Calculated properties

Hf3Cr2N5 [No. 139]; hybrid DFT (HSE06); net magnetization 0.64 Bohr magnetons per atom
MgY2Sc, thin film exposing the (110) face, approximately 7 Å thick, with Cd on the outermost Mg sites; DFT-PBEsol; work function φ 3.09 eV
LaIrAuAl5 [Imm2]; PET-OMAD-S (machine-learned potential) (remark: without LO-TO splitting); ω_max(Γ) 442 cm^-1
LaRuIrB2 [No. 119]; DFT-PBEsol; lowest zone-center optical phonon frequency (negative if imaginary) 91.63 cm^-1
Ca2MgAu3Al4 [No. 21], In dopant on an Al site (site 1 of 3), 1-in-12 replacement; hybrid DFT (HSE06); electronic density of states near the Fermi level (within about 0.4 eV) 0.420 states/eV per atom
Au2Ag5Al [No. 55], neutral Au vacancy defect, simulation box of 32 atoms; DFT (r2SCAN); electronic density of states near the Fermi level (within about 0.4 eV) 0.274 states/eV per atom
Na3Ba3As2Bi [No. 189]; DFT-PBEsol; calculated VBM–CBM gap 0.73 eV
CaLaIr4AsP3 [No. 44]; DFT-PBEsol; electronic density of states near the Fermi level (within about 0.4 eV) 0.450 states/eV per atom
TiMo8 [No. 139]; r2SCAN+SOC; electronic density of states near the Fermi level (within about 0.2 eV) 0.492 states/eV per atom
Ca2IrO4 [Cmmm]; DFT-PBEsol; V/N 14.1 Å³ per atom [observed: Ca2IrO4 (P-62m): volume 11.70 Å³/atom (diffraction)]
Mg2ScAu4Al [No. 166], neutral Sc vacancy defect, simulation box of 32 atoms; DFT (r2SCAN); mean outward displacement of first-shell atoms from the defect site -0.011 angstrom; largest atomic shift in the host crystal 0.137 angstrom
Cd3SnTe4 [I-42m], neutral Sn vacancy, 32-atom cell; DFT-PBEsol (remark: doubtful: the moment doesn't fit the electron count, so bands are partly filled on this k-mesh); calculated max. energy gap near EF 0.467 eV; calculated energy of the lowest unoccupied state relative to the highest occupied state 0.000 eV
Ti4CrN5 [I4/mmm], (110) surface, 8.4 Å film; hybrid DFT (HSE06) (remark: not the ground state; doubtful: it includes the strain energy of another functional's geometry); γ_surf 1.24 J/m²
ZrRhAs [No. 216], neutral Zr vacancy defect, simulation box of 24 atoms; hybrid DFT (HSE06); calculated max. energy gap near EF 0.955 eV; calculated energy of the lowest unoccupied state relative to the highest occupied state 0.000 eV
6H-BaFeO3 [No. 194], Y dopant on a Ba site (site 2 of 2), 1-in-6 replacement; hybrid DFT (HSE06); electronic density of states near the Fermi level (within about 0.4 eV) 0.001 states/eV per atom; total magnetic moment per cell 21 Bohr magnetons; maximum local spin moment 4.066 Bohr magnetons
Y2Pt [Pnma], Pd substituting for Pt, 1 in 8; DFT (r2SCAN); energy of substitution 1.11 eV